MgPt (P2$_{1}$3) by r2SCAN meta-GGA -> mean atomic volume 16.0 A^3/atom
Ga$_{5}$AlAs$_{6}$ (R3) by GFN1-xTB (tight binding) (remark: without LO-TO splitting) -> ω$_{max}$(Γ) 315 1/cm
BiSb (Fm$\bar{3}$m) by PBE+D3 -> calculated band gap E$_{g}$ 0.00 eV
HfTiC2 (Pmmn) by PET-MAD-S 1.6 (machine-learned potential) -> softest optical mode frequency at q = 0 (negative if unstable) 128.8 1/cm
InGa$_{4}$As$_{2}$Sb$_{3}$ (I$\bar{4}$m2), biaxial ε$_{∥}$ = +1.6%, (001) plane by DFT (PBEsol) -> average in-plane stress (σ$_{xx}$ + σ$_{yy}$)/2 (tensile > 0) 1.238 GPa
cubic CaZrO$_{3}$, at a pressure of 4.5 GPa by r2SCAN meta-GGA (remark: doubtful) -> harmonic average of the effective mass of holes over crystal directions 1.266 m0
TiMoN (Imma), -0.5% axial strain in the [010] direction by DFT (PBEsol) -> distance from N to its farthest first-shell neighbor 2.117 Å, average lateral strain 0.165 %
AuInO$_{2}$ (P6$_{3}$/mmc) by r2SCAN meta-GGA (remark: doubtful: it includes the strain energy of another functional's geometry) -> ΔH$_{f}$ -1.20 eV/atom
MnFeCoNi$_{9}$ (P4mm) by PET-OMat-S (machine-learned potential) -> B$_{0}$ 175 GPa
A15 V$_{3}$Ga, FM spin arrangement by WC -> DOS within ~0.2 eV of E$_{F}$ 1.721 states/eV per atom, spin polarization near the Fermi level -9.23 %, max. atomic spin moment m$_{s}$ 0.330 Bohr magnetons
L12 Pd3Fe (Pm-3m), +2.4% biaxial strain in the (001) plane by MEAM (force field) -> mean atomic volume 14.4 A^3/atom
W$_{2}$MoN$_{3}$ (Amm2), biaxial ε$_{∥}$ = -1%, (001) plane by DFT (PBEsol) -> DOS within ~0.2 eV of E$_{F}$ 0.494 states/eV per atom, strain energy per atom 5.528 meV/atom, average in-plane stress (σ$_{xx}$ + σ$_{yy}$)/2 (tensile > 0) -8.684 GPa
RuO2 (P42/mnm), at 6 GPa by GFN1-xTB (tight binding) (remark: without LO-TO splitting) -> ω$_{max}$(Γ) 573 1/cm; vs observed: RuO2 (rutile, P42/mnm) at ambient pressure: highest zone-centre phonon = 716 cm⁻¹ (single crystal, B2g, highest of Raman-active modes only, Raman scattering)
Sr$_{3}$HfSn$_{2}$S$_{9}$ (Cmmm) by PET-OMat-S (machine-learned potential) -> ΔH$_{f}$ -1.10 eV/atom
Mn$_{2}$SiO$_{4}$ (Fd$\bar{3}$m) by AM05 (remark: not the ground state; doubtful: it includes the strain energy of another functional's geometry) -> ΔH$_{f}$ -1.79 eV/atom; vs observed: Mn2SiO4 (Pnma): formation enthalpy = -1730.5 kJ/mol, or -2.5622 eV/atom (298 K)
HfMoP (P-62m) by DFT (PBEsol) -> ΔH$_{f}$ -1.06 eV/atom
SrBaHf2O6 (Cmmm), on the lattice of SrBaTi2O6 by PBEsol+U (remark: doubtful) -> harmonic average of the effective mass of holes over crystal directions 1.140 m0
MoN (P63/mmc), +1.6% biaxial strain in the (0001) plane by DFT (PBEsol) -> mean atomic volume 10.0 A^3/atom; vs observed: unstrained MoN (P63mc): volume = 10.01 Å³/atom (diffraction)
Mg$_{2}$Ta$_{2}$VO$_{8}$ (C2/c) by r2SCAN meta-GGA -> max. atomic spin moment m$_{s}$ 2.570 Bohr magnetons
Pd$_{3}$PtGe$_{2}$Si$_{2}$ (Pm), -0.5% axial strain in the [100] direction by DFT (PBEsol) -> DOS within ~0.2 eV of E$_{F}$ 0.258 states/eV per atom, strain energy per atom 0.116 meV/atom, σ (uniaxial, tension positive) -0.564 GPa
W$_{5}$Co (Cmmm), at a pressure of 5 GPa by DFT-LDA -> net spin moment 0.21 μB per atom
TiV2NbO8 (Cmmm), -1% uniaxial strain along [100] by DFT (PBE) -> net spin moment 0.25 μB per atom
PbSiGe$_{2}$ (P3m1), biaxial ε$_{∥}$ = +0.8%, (0001) plane by DFT (PBE) -> calculated band gap E$_{g}$ 0.00 eV
AuBr (P4$_{2}$/ncm), -1.5% axial strain in the [100] direction by PBE+D3(BJ) -> cell parameter along the c axis 12.46 Å, crystal density 8.472 g cm⁻³, nearest-neighbor distance averaged over all atoms 2.494 Å, min. Br–1NN distance 2.494 Å, distance from Br to its farthest first-shell neighbor 2.494 Å, average lateral strain 0.590 %; vs observed: unstrained AuBr (P42/ncm): a = 4.296, c = 12.146 Å (diffraction); unstrained AuBr (tetragonal): density = 7.955 g/cm³